Compound & Space group & System & Functional & V/N [A^3/atom] & observed \\
\hline
CaKI2Br & No. 1 & - & HSE06 & 43 & - \\
Mg2TeF2 & No. 139 & - & PET-MAD-S 1.6 (machine-learned potential) & 16 & - \\
Sc2NiZn & P4/mmm & - & BEEF-vdW & 17 & - \\
InCaO2Br & No. 12 & - & HSE06 & 19 & - \\
Al2InN3 & No. 119 & under 10 GPa pressure & PBEsol & 11 & - \\
ZnGeAs2 & R3m & - & PBEsol & 23 & ZnGeAs2 (I-42d): volume 22.40 Å³/atom (diffraction) \\
PdPtAuCu2 & Cm & at 2.5 GPa & PET-OMat-S (machine-learned potential) & 14 & - \\
PbMg5Se6 & C2/m & - & HSE03 & 22 & - \\
W2InScN6 & No. 6 & -3% (100) biaxial strain & r²SCAN & 14 & - \\
BaCa3Ag2 & P4mm & - & HISS & 36 & - \\
Pd2NiTi & No. 123 & - & EAM (force field) & 15 & - \\
Zn4MgSe5 & No. 119 & - & r²SCAN+D4 & 23 & - \\
magnesium metastannate (MgSnO3) & No. 11 & - & optB88-vdW & 14 & - \\
gallium arsenide (GaAs) & No. 194 & - & WC & 19 & GaAs (F-43m): volume 22.59 Å³/atom (diffraction) \\
8H-zinc sulfide & No. 186 & - & r²SCAN+D3(BJ) & 19 & volume 19.71 Å³/atom (8-layer polytype, diffraction) \\
Ag2Zn3Al3 & R32 & - & r²SCAN+SOC & 16 & - \\
BiSbSeTe2 & No. 10 & - & LDA & 30 & - \\
Hf3TiC4 & Pmmm & - & PBEsol & 12 & - \\
Si3Ge2Sn & No. 44 & - & r²SCAN & 23 & - \\
Co2LaGe2 & No. 139 & - & PET-OMAD-S (machine-learned potential) & 17 & - \\
PtGe & P213 & - & HSE06 & 16 & PtGe (Pnma): volume 16.08 Å³/atom (diffraction) \\
zirconium disulfide (ZrS2) & No. 186 & - & rVV10 & 23 & - \\
ScAlN2 & R3m & - & TPSS & 13 & - \\
Ge3C & No. 44 & - & LDA & 16 & - \\
WNb & P21/m & - & HSE06 & 17 & - \\
AlGaScN3 & No. 156 & +1.5% (0001) biaxial strain & PBEsol & 10 & - \\
B7As2Sb5 & No. 160 & - & MACE-MPA-0+D3(BJ) (machine-learned potential) & 17 & - \\
MgTi2Pd3 & P4/mmm & - & HSE06 & 16 & - \\
AlGaZn2Li & No. 22 & - & r²SCAN+D3(BJ) & 17 & - \\
PtCoF6 & No. 148 & under 3 GPa pressure & SevenNet-0 (machine-learned potential) & 12 & PtCoF6 (R-3) at ambient pressure: volume 12.46 Å³/atom (diffraction) \\
In2Sc2YN5 & No. 12 & - & LDA & 12 & - \\
Hg5SeTe4 & R3m & - & Stillinger-Weber (force field) & 33 & - \\